How well do first-principles methods describe C6H5N2O6Rb (P21/c)?

Volume. Calculations give 10.59 Å³/atom with r2SCAN+rVV10. Experiment gives 11.29 Å³/atom (293 K, diffraction).